DFT results

When Ni2Si (Pnma) is measured, the Young's modulus is 160.88 GPa. With r2SCAN meta-GGA, we obtain for Ni2Si (space group Pnma) a G (polycrystalline average) of 73.1 GPa, an isotropic Young's modulus of 197 GPa, a Poisson's ratio of a randomly oriented polycrystal of 0.347, an elastic constant C11 of 250 GPa, an elastic constant C12 of 160 GPa and an elastic constant C13 of 158 GPa. As measured, ClK (Fm-3m) has a static permittivity of 4.85. With r2SCAN+rVV10, we obtain for rock-salt ClK an ε(0) of 4. In the lab, Sb2Te3 (R-3m) shows a bulk modulus of 36.1 GPa (alpha, rhombohedral, powder, equation of state from earlier experiments). Calculations on α-Sb2Te3 with PBE0, Reuss's bound, as under hydrostatic pressure yield a bulk modulus K of 10 GPa. Experimentally, WSe2 (P63/mmc) has a band gap of 1.2 eV (layer-type). Calculations on 2H-WSe2 (space group P63/mmc) (on the r2SCAN+rVV10 structure) with LC-ωPBE yield a calculated band gap E_g of 5.4 eV. In experiments on Cl2Co (R-3m), the formation enthalpy is -313 kJ/mol (CdCl2 type). Calculations on CdCl2-type Cl2Co (space group No. 166) with r2SCAN+D4 yield a formation energy of -1.1 eV atom⁻¹. With rVV10, we obtain for O6RbTe2Y (space group No. 62) a formation energy of -2.0 eV atom⁻¹. Measurements on SiV3 (Pm-3n) find a formation enthalpy of -37 kcal/mol (A15, 298 K). With optB88-vdW, we obtain for A15 SiV3 a formation energy of -0.4 eV atom⁻¹. With rVV10, we obtain for CoPS3 (space group No. 12) (remark: in its own antiferromagnetic order) a total magnetic moment per atom of 0.0 μB/atom.